DFT results

r2SCAN predicts that WGeSi (Fdd2, No. 43) has a density of states within about 0.2 eV of the Fermi level of 0.346 states/eV per atom, a Drude plasma energy (mean over directions) of 3.353 eV and a resistivity times mean free path, ρλ (mean over directions) of 20.50 10⁻¹⁶ Ω m². PBEsol predicts that the cadmium oxide CdO (Fm-3m, No. 225) (at 6 gigapascals) (remark: doubtful) has a density of states within about 0.2 eV of the Fermi level of 0.041 states/eV per atom. PBE predicts that the Ru-Rh compound Ru3Rh (P-6m2, No. 187) has a density of states within about 0.2 eV of the Fermi level of 0.820 states/eV per atom and a mean Fermi velocity of 5.520 10⁵ m/s. revPBE predicts that TiTaAl2 (I4/mmm) has a density of states within about 0.2 eV of the Fermi level of 0.614 states/eV per atom and a mean Fermi velocity of 4.323 10⁵ m/s. r2SCAN predicts that NiAl3 (P-6m2) has a density of states within about 0.2 eV of the Fermi level of 0.395 states/eV per atom. r2SCAN gives the zirconium niobium nitride Zr3NbN4 (P4/mmm, No. 123) a density of states within about 0.2 eV of the Fermi level of 0.351 states/eV per atom. PBEsol predicts that Rh2CuAl (P4/mmm) has a density of states within about 0.2 eV of the Fermi level of 1.018 states/eV per atom, a mean Fermi velocity of 2.676 10⁵ m/s, a shear modulus (Hill average) of 88.85 GPa, a Young's modulus (Hill average) of 234.7 GPa, an elastic constant C11 of 371.2 GPa and an elastic constant C12 of 102.5 GPa. PBE predicts that the Co-Cu-Al compound CoCuAl2 (Fm-3m, No. 225) (using the RhCuAl2 cell parameters) has a density of states within about 0.2 eV of the Fermi level of 0.574 states/eV per atom, a mean Fermi velocity of 5.061 10⁵ m/s, a spin polarisation near the Fermi level of -26.68 % and a largest spin moment on one atom of 0.390 μB. PBEsol gives the Ta-Al compound TaAl (P4/mmm, No. 123) a density of states within about 0.2 eV of the Fermi level of 0.375 states/eV per atom, a mean Fermi velocity of 6.084 10⁵ m/s, a Drude plasma energy (mean over directions) of 5.420 eV, a Drude plasma energy (in the basal plane) of 4.742 eV, a Drude plasma energy (along c) of 6.570 eV and a resistivity times mean free path, ρλ (mean over directions) of 12.58 10⁻¹⁶ Ω m². PBE predicts that the Ta-Mo compound TaMo2 (I4/mmm, No. 139) has a density of states within about 0.2 eV of the Fermi level of 0.438 states/eV per atom, a mean Fermi velocity of 7.688 10⁵ m/s, a shear modulus (Hill average) of 109.9 GPa, a Young's modulus (Hill average) of 286.1 GPa, an elastic constant C11 of 421.7 GPa and an elastic constant C12 of 148.6 GPa. PBEsol gives the lanthanum ruthenium phosphide LaRu2P2 (I4/mmm, No. 139) (using the LaRu2Si2 cell parameters) a density of states within about 0.2 eV of the Fermi level of 0.441 states/eV per atom, a Drude plasma energy (mean over directions) of 3.639 eV, a Drude plasma energy (in the basal plane) of 2.955 eV, a Drude plasma energy (along c) of 4.717 eV, a resistivity times mean free path, ρλ (mean over directions) of 17.28 10⁻¹⁶ Ω m² and a resistivity times mean free path, ρλ (in the basal plane) of 24.05 10⁻¹⁶ Ω m². PBEsol gives Mo2CAl (P-6m2, No. 187) (using the Mo2CSi cell parameters) a density of states within about 0.2 eV of the Fermi level of 0.526 states/eV per atom, a mean Fermi velocity of 3.785 10⁵ m/s, a Drude plasma energy (mean over directions) of 4.496 eV, a Drude plasma energy (in the basal plane) of 5.136 eV, a Drude plasma energy (along c) of 2.809 eV and a resistivity times mean free path, ρλ (mean over directions) of 10.59 10⁻¹⁶ Ω m². LDA gives VHfCSi (P4/mmm, No. 123) (using the HfZrCSi cell parameters) a density of states within about 0.2 eV of the Fermi level of 0.791 states/eV per atom, a mean Fermi velocity of 2.659 10⁵ m/s and a largest spin moment on one atom of 0.000 μB. r2SCAN gives TaSiC2 (P3m1, No. 156) a density of states within about 0.2 eV of the Fermi level of 0.454 states/eV per atom, a mean Fermi velocity of 3.392 10⁵ m/s, a shear modulus (Hill average) of 112.0 GPa, a Young's modulus (Hill average) of 285.0 GPa, an elastic constant C11 of 394.0 GPa and an elastic constant C12 of 116.7 GPa. r2SCAN gives B2 ScMg (Pm-3m, No. 221) a density of states within about 0.2 eV of the Fermi level of 1.071 states/eV per atom, a mean Fermi velocity of 3.708 10⁵ m/s, a Drude plasma energy (mean over directions) of 4.529 eV and a resistivity times mean free path, ρλ (mean over directions) of 10.02 10⁻¹⁶ Ω m². RPBE predicts that the iridium platinum silicide IrPtSi2 (P4/mmm, No. 123) (using the IrPtAl2 cell parameters) has a density of states within about 0.2 eV of the Fermi level of 0.748 states/eV per atom and a mean Fermi velocity of 5.011 10⁵ m/s. r2SCAN predicts that fluorite-type PtGa2 (Fm-3m) (+2% biaxial strain in the (110) plane) has a density of states within about 0.2 eV of the Fermi level of 0.359 states/eV per atom, a mean Fermi velocity of 10.94 10⁵ m/s, a Drude plasma energy (mean over directions) of 8.392 eV, a resistivity times mean free path, ρλ (mean over directions) of 8.181 10⁻¹⁶ Ω m² and a mean in-plane stress, positive in tension of 1.940 GPa. LDA predicts that TiNi2Al (Fm-3m) has a density of states within about 0.2 eV of the Fermi level of 0.856 states/eV per atom and a mean Fermi velocity of 3.085 10⁵ m/s. r2SCAN gives NbSiAs (P4/nmm, No. 129) ((001)-plane biaxial strain: -3.6%) a density of states within about 0.2 eV of the Fermi level of 0.186 states/eV per atom, an energy relative to the unstrained cell of 51.31 meV/atom and a mean in-plane stress, positive in tension of -14.81 GPa. PBE predicts that W2CSi (P-6m2, No. 187) has a density of states within about 0.2 eV of the Fermi level of 0.329 states/eV per atom and a mean Fermi velocity of 4.723 10⁵ m/s. PBE+D3(BJ) predicts that the barium aluminum germanide BaAlGe (P-6m2, No. 187) has a density of states within about 0.2 eV of the Fermi level of 0.493 states/eV per atom, a mean Fermi velocity of 4.891 10⁵ m/s, a shear modulus (Hill average) of 36.20 GPa, a Young's modulus (Hill average) of 85.92 GPa, an elastic constant C11 of 105.2 GPa and an elastic constant C12 of 27.11 GPa. PBEsol gives ZrTi2C3 (P-3m1) a density of states within about 0.2 eV of the Fermi level of 0.152 states/eV per atom. In experiments on MgB2 (P6/mmm), the plasma energy is 6.3 eV (roughly, along c, from the spectral weight below 1.7 eV, at room temperature, by ellipsometry and reflectivity, on a single crystal). PBEsol gives AlB2-type MgB2 (P6/mmm, No. 191) (under uniaxial strain of -1% in the [11-20] direction) a density of states within about 0.2 eV of the Fermi level of 0.230 states/eV per atom, a mean Fermi velocity of 8.523 10⁵ m/s, a Drude plasma energy (mean over directions) of 7.146 eV, a resistivity times mean free path, ρλ (mean over directions) of 8.892 10⁻¹⁶ Ω m², an energy relative to the unstrained cell of 1.161 meV/atom and a uniaxial stress, positive in tension of -4.188 GPa. r2SCAN predicts that HfTaC (P3m1) (on the lattice of HfMoC) has a density of states within about 0.2 eV of the Fermi level of 0.780 states/eV per atom, a mean Fermi velocity of 3.492 10⁵ m/s, a Drude plasma energy (mean over directions) of 4.829 eV, a Drude plasma energy (in the basal plane) of 4.852 eV, a Drude plasma energy (along c) of 4.782 eV and a resistivity times mean free path, ρλ (mean over directions) of 8.496 10⁻¹⁶ Ω m². PBEsol predicts that the Sr-Tl compound SrTl (Pm-3m, No. 221) has a density of states within about 0.2 eV of the Fermi level of 0.567 states/eV per atom, a mean Fermi velocity of 7.774 10⁵ m/s, a shear modulus (Hill average) of 17.63 GPa, a Young's modulus (Hill average) of 44.19 GPa, an elastic constant C11 of 42.67 GPa and an elastic constant C12 of 23.47 GPa. r2SCAN predicts that the titanium aluminum carbide Ti3AlC (Pm-3m, No. 221) ((001)-plane biaxial strain: -0.75%) has a density of states within about 0.2 eV of the Fermi level of 0.555 states/eV per atom, a Drude plasma energy (mean over directions) of 3.186 eV, a Drude plasma energy (in the basal plane) of 3.132 eV, a Drude plasma energy (along c) of 3.290 eV, a resistivity times mean free path, ρλ (mean over directions) of 16.19 10⁻¹⁶ Ω m² and a resistivity times mean free path, ρλ (in the basal plane) of 16.69 10⁻¹⁶ Ω m². r2SCAN gives A15 Ta3Sb a density of states within about 0.2 eV of the Fermi level of 0.322 states/eV per atom. r2SCAN gives beta-Sn (I41/amd, No. 141) ((001)-plane biaxial strain: -0.8%) a density of states within about 0.2 eV of the Fermi level of 0.421 states/eV per atom, a mean Fermi velocity of 13.64 10⁵ m/s, a Drude plasma energy (mean over directions) of 9.145 eV, a Drude plasma energy (in the basal plane) of 9.382 eV, a Drude plasma energy (along c) of 8.651 eV and a resistivity times mean free path, ρλ (mean over directions) of 8.662 10⁻¹⁶ Ω m². LDA predicts that the lithium gold germanide LiAuGe (P63/mmc, No. 194) has a density of states within about 0.2 eV of the Fermi level of 0.279 states/eV per atom. LDA gives the molybdenum vanadium carbide MoVC (P3m1, No. 156) (using the TaVC cell parameters) a density of states within about 0.2 eV of the Fermi level of 0.521 states/eV per atom and a mean Fermi velocity of 4.331 10⁵ m/s. PBEsol gives ordered Ta0.5Nb0.5Si (Fm-3m, No. 225) a density of states within about 0.2 eV of the Fermi level of 0.759 states/eV per atom, a mean Fermi velocity of 4.818 10⁵ m/s, a Drude plasma energy (mean over directions) of 6.075 eV and a resistivity times mean free path, ρλ (mean over directions) of 7.651 10⁻¹⁶ Ω m². LDA gives the titanium tantalum carbide TiTaC2 (P4/mmm, No. 123) (using the ZrTaC2 cell parameters) a density of states within about 0.2 eV of the Fermi level of 0.329 states/eV per atom and a mean Fermi velocity of 6.316 10⁵ m/s.